compound; space group; system; theory; remark; result; measured
Ag₂AuVS₄(1 0 0) surface; I4̄2m, #121; slab thickness = 5.5 Å; MACE-MPA-0 (machine-learned potential); -; specific surface energy 0.15 J m⁻²; -
Na₂PdH₆(1 1 1) surface; Fm3̄m, #225; slab thickness = 4.2 Å; WC; -; ionization potential 5.66 eV; -
BaSr2Ru3O9; R3m; -; DFT (r2SCAN); doubtful: the cell and its end members may not have kept one structure; energy of mixing ΔE_mix (reference states: BaRuO₃ and SrRuO₃, both in space group R3̄m) 3.909 meV atom⁻¹; -
Ca₂RhZn₃; P6₃/mmc, #194; -; BEEF-vdW; -; calculated VBM–CBM gap 0.00 eV; -
rubidium oxide (Rb₂O); R3̄m, #166; (112̄0) surface plane, slab thickness = 4.2 Å; hybrid DFT (HSE06); doubtful: the cells may differ in a second way, such as a distortion that only some of them made, so their differences needn't come from the stated change; calculated VBM–CBM gap 1.12 eV; -
3R-copper aluminum oxide; -; palladium-on-aluminum substitution, on 1 of 13 sublattice sites; HLE16; -; calculated E_LUMO − E_HOMO 0.000 eV; -
Pd₄Ni₂Ge₂Si; Amm2, #38; -; hybrid DFT (HSE06); -; calculated VBM–CBM gap 0.00 eV; -
LaRuPdSi₂(1 0 0) surface; I4̄m2, #119; slab thickness = 10.3 Å; DFT (r2SCAN); -; D(E) averaged from about 0.2 eV below to about 0.2 eV above E_F 0.470 states/eV per atom; -
In₇GaSe₆S₂; Pm, #6; neutral missing indium atom (site 4 of 7), 32-atom supercell, referenced to the pure elements; r2SCAN+D3(BJ); -; formation enthalpy 2.75 eV; -
yttrium disilicide (YSi₂); P6/mmm, #191; calcium-on-yttrium substitution, on 1 of 8 sublattice sites; DFT-PBEsol; -; ΔE_sub 0.77 eV; -
MgZr₃; P4/mmm, #123; neutral magnesium on the zirconium site (next to 12 Zr), simulation box of 36 atoms; DFT (r2SCAN); -; "mean radial shift ⟨Δr⟩ of the defect's first neighbours (negative if inward) -0.012 Å; maximum host-atom displacement Δr_max 0.030 Å"; -
SrAg₂In₅; -; (010)-cut slab, ~12 Å thick, indexed on the ordered crystal's axes, outermost In replaced by Ga; DFT-PBEsol; -; D(E) averaged from about 0.2 eV below to about 0.2 eV above E_F 0.413 states/eV per atom; -
MgGaAlO₄; Cm, #8; zinc-on-aluminum substitution (6-fold site), on 1 of 8 sublattice sites; PET-OMat-S (machine-learned potential); -; ΔE_sub 5.12 eV; -
hafnium trisulfide (HfS₃); P2₁/m, #11; tellurium-on-hafnium substitution, dopant: Te, 25%; GLLB-SC; doubtful: the cells may differ in a second way, such as a distortion that only some of them made, so their differences needn't come from the stated change; "calculated largest E_g near the Fermi energy 1.888 eV; calculated E_LUMO − E_HOMO 1.888 eV"; undoped HfS3 (monoclinic P2_1/m, P21/m): band gap = 2.45 eV (single crystal, UV-VIS absorption)
Sr₅InGa₅; P6̄m2, #187; neutral missing strontium atom (14-fold site), simulation box of 33 atoms; DFT-PBEsol; -; D(E) averaged from about 0.4 eV below to about 0.4 eV above E_F 0.607 states/eV per atom; -
Ca₄Sb₂S; I4̄2d, #122; neutral calcium interstitial, simulation box of 28 atoms; DFT (r2SCAN); -; maximum host-atom displacement Δr_max 0.482 Å; -
Cu₂CrS₄; P4̄2m, #111; -; HISS; -; calculated VBM–CBM gap 1.41 eV; -
manganese dicyanamide (MnC₄N₆); P4₂/mnm, #136; oxygen-on-nitrogen substitution (next to 1 C), on 1 of 24 sublattice sites; DFT-PBEsol; "not the ground state; doubtful: the cell isn't fully relaxed"; "net magnetic moment of the simulation cell (spin only) 19 Bohr magnetons; highest spin magnetic moment among all atomic sites 4.183 Bohr magnetons"; -
ScMnRh₂; Fm3̄m, #225; gold-on-rhodium substitution, on 1 of 16 sublattice sites; DFT (LDA); doubtful; net magnetic moment of the simulation cell (spin only) 35.86 Bohr magnetons; -
BeZnS₂; -; (112̄0)-cut slab, ~7 Å thick ({110} of the parent cubic lattice); DFT (LDA); -; EA 3.27 eV; -
ordered Sr₃In₀.₅Al₀.₅(1 0 0) surface; I4/mmm, #139; slab thickness = 11.4 Å; hybrid DFT (HSE06); doubtful: it includes the strain energy of another functional's geometry; specific surface energy 0.43 J m⁻²; -
Ag₂ZnGeTe₄; I4̄2m, #121; bromine-on-tellurium substitution, on 1 of 16 sublattice sites; DFT (r2SCAN); -; "cell parameter a 6.120 Å; c 13.08 Å; average distance from the dopant site to its 4 nearest neighbors 2.874 Å; ΔV_atom/V_atom -0.022 %"; -
BeZn₄S₅(112̄0) surface; R3m, #160; slab thickness = 5.6 Å; HISS; -; calculated E_g^dir 4.186 eV; -
AgCuAl₆; Fm3̄m, #225; -; DFT (r2SCAN); -; cell parameter a 7.937 Å; -